Simulation summary

With r2SCAN meta-GGA, we obtain for zinc cadmium arsenide (Zn3CdAs8) (space group P-3m1, No. 164) a calculated energy band gap of 0.00 eV. Calculations on LaY3O4F4 (space group I4mm, No. 107) with HSE06 hybrid DFT yield a calculated energy band gap of 6.31 eV. Calculations on Cd2HgS2Te (space group P3m1, No. 156) with MS1 yield a calculated energy band gap of 0.00 eV. Calculations on Cs2KNaOI2 (space group Immm, No. 71) (+2.4% biaxial strain in the (001) plane) with B3LYP+SOC yield a calculated energy band gap of 3.03 eV. As measured, SiC (4H, P63mc) at ambient pressure has a band gap of 3.3 eV (approximate). With HSE06 hybrid DFT, we obtain for SiC (space group P-6m2) (at 4 GPa) a calculated energy band gap of 2.12 eV. With HSE06 hybrid DFT, we obtain for Ge (space group P-62m) a calculated energy band gap of 0.00 eV. With HSE06 hybrid DFT, we obtain for Nb4Rh4Sn3Sb (space group P-43m) (-1% biaxial strain in the (111) plane) a calculated energy band gap of 0.00 eV. In the lab, Si (Cmcm) shows a band gap of 1.3 eV (open-framework Si24, quasidirect). With SCAN+rVV10, we obtain for open-framework Si (Si24) a calculated energy band gap of 0.70 eV. When Cd3ZnO4 (alloy, Fm-3m) is measured, the optical gap is 2.8 eV. With r2SCAN meta-GGA, we obtain for Cd3ZnO4 (space group Cmmm) (remark: doubtful: the gap is so narrow that the bands may be crossed or inverted) a calculated energy band gap of 0.06 eV. Calculations on MgCdSi2As4 (space group I-4, No. 82) (-2.4% uniaxial strain along [110]) with r²SCAN+D3(BJ) yield a calculated energy band gap of 1.66 eV. Calculations on La3NOS2 (space group C2/m) (+1.5% shear strain between [100] and [010]) with HSE06 hybrid DFT yield a calculated energy band gap of 2.93 eV. Calculations on hafnium zirconium niobium nitride (HfZrNbN3) (space group P6_3mc, No. 186) with DFT-LDA yield a calculated energy band gap of 0.00 eV. With HSE06 hybrid DFT, we obtain for Ac4Se3SCl4 (space group P-43m, No. 215) a calculated energy band gap of 4.42 eV. With HSE06 hybrid DFT, we obtain for lanthanum iron nickel silicide (LaFeNiSi2) (space group I-4m2, No. 119) a calculated energy band gap of 0.00 eV. Calculations on Sr2Cu intermetallic (space group I4/mcm, No. 140) with HISS yield a calculated energy band gap of 0.00 eV. With HSE06 hybrid DFT, we obtain for TaZn2 intermetallic (space group Immm, No. 71) (on the lattice of TaPd2) a calculated energy band gap of 0.00 eV.